Calculations on Ag3CaGa2 (space group Cmmm) with DFT-r2SCAN yield a longest distance from Ag to its first shell of neighbours of 3.448 Å.

With SevenNet-0 (machine-learned potential), we obtain for ordered Hf0.5Ti0.5N (space group P-3m1) a volume of 10.7 Å³ per atom.

With PET-OMat-S (machine-learned potential), we obtain for Al3P2As (space group I-4m2) a shear modulus (Hill average) of 44.05 GPa, a Young's modulus (Hill average) of 111.0 GPa, an elastic constant C11 of 145.1 GPa, an elastic constant C12 of 30.41 GPa, an elastic constant C13 of 56.68 GPa and an elastic constant C33 of 116.6 GPa.

In the lab, CO2 (Pa-3) shows a volume of 14.82 Å³/atom (150 K, diffraction). With DFT-r2SCAN, we obtain for CO2 (space group Pna21) a volume of 7.5 Å³ per atom.

With DFT (LDA), we obtain for AuAl (space group P63/mmc) a density of states within about 0.2 eV of the Fermi level of 0.317 states/eV per atom and a mean Fermi velocity of 11.34 10⁵ m/s.

With DFT-r2SCAN, we obtain for MgLu2SiO6 (space group R-3) a density of 8.209 g/cm³, a mean distance to the nearest neighbour of 1.889 Å, a lattice constant a of 5.282 Å, a lattice constant c of 12.52 Å and a mean distance from the Lu site to its 3 nearest neighbours of 2.184 Å.

With DFT-PBEsol, we obtain for Li5VO5 (space group C2/m) a lowest optical phonon at the zone centre (negative if imaginary) of -408.7 cm⁻¹, a mean electronic relative permittivity of 5.254 and a long-wavelength refractive index (mean over directions) of 2.292.

With DFT (LDA), we obtain for BiCoS4 (space group C2/m) (remark: doubtful: it includes the strain energy of another functional's geometry) a formation energy of -0.28 eV per atom.

Calculations on KLiHgSe2 (space group I-4m2) with MVS yield an electron effective mass of 0.23 electron masses.

Calculations on AgZrZn2 (space group P4/mmm) with DFT-PBEsol yield a density of states within about 0.2 eV of the Fermi level of 0.546 states/eV per atom, a mean Fermi velocity of 5.830 10⁵ m/s, a shear modulus (Hill average) of 37.27 GPa, a Young's modulus (Hill average) of 100.9 GPa, an elastic constant C11 of 133.4 GPa and an elastic constant C12 of 105.8 GPa.

Calculations on BiKO8W2 (space group I-4) with DFT-r2SCAN yield a formation energy of -2.15 eV per atom.

With TASK, we obtain for Ba3F3N (space group Pm-3m) a hole mass (harmonic mean over directions) of 0.539 m_e.

Calculations on SV (space group P-6m2) (in the unit cell of NbS) with DFT-PBEsol yield a calculated band gap of 0.00 eV.

Measurements on unstrained BiBrSe (Pnma) find an optical gap of 1.54 eV (light polarised E perpendicular to c). Calculations on BiBrSe (space group P63mc) (+2.25% equibiaxial strain in (0001), other strain components zero) with HSE06+D3 yield a calculated band gap of 1.92 eV.

Calculations on O6SbScSr2 (space group I4/m) (+1.6% equibiaxial strain in (110), other strain components zero) with r²SCAN+rVV10 yield an energy relative to the unstrained cell of 8.045 meV/atom and a mean in-plane stress, positive in tension of 5.982 GPa.

Calculations on ordered ZrS1.5Te0.5 (space group P3m1) with DFT (LDA) yield a volume of 23.2 Å³ per atom.

Calculations on Fr2ZnF5 (space group P4/mmm) (-2% uniaxial strain along [110]) with r²SCAN+SOC (remark: doubtful: the average over energy may be far from the value at the Fermi level itself, and can even change the other way) yield a density of states within about 0.2 eV of the Fermi level of 0.888 states/eV per atom.

Calculations on BiCa2OSbSr2 (space group I4mm) (uniaxial [001] strain of -1%) with DFT-PBEsol yield an energy relative to the unstrained cell of 0.652 meV/atom and a uniaxial stress, positive in tension of -0.774 GPa.

With r²SCAN+rVV10, we obtain for GeO (space group Imm2) a lowest optical phonon at the zone centre (negative if imaginary) of 130.5 cm⁻¹.

With DFT-r2SCAN, we obtain for ordered Sn0.4Si0.6 (space group Cm) (remark: without LO-TO splitting) a highest zone-center phonon of 469 cm⁻¹.

With DFT (LDA), we obtain for Al2InNP2 (space group Imm2) (under biaxial strain of +3% in the (001) plane) an energy relative to the unstrained cell of 11.93 meV/atom and a mean in-plane stress, positive in tension of 3.516 GPa.

Calculations on Al2As2GaP (space group P3m1) (under biaxial strain of -1.2% in the (0001) plane) with DFT-r2SCAN yield a strain normal to the (0001) plane of 0.576 %.

Calculations on Be2Li3NaS4 (space group Cm) (at p = 4 GPa) with DFT-HSE06 yield a calculated smallest direct gap of 5.156 eV.

Calculations on CNi3 (space group R-3c) (uniaxial [11-20] strain of +1%) with MACE-MPA-0 (machine-learned potential) yield a lowest optical phonon at the zone centre (negative if imaginary) of 116.8 cm⁻¹.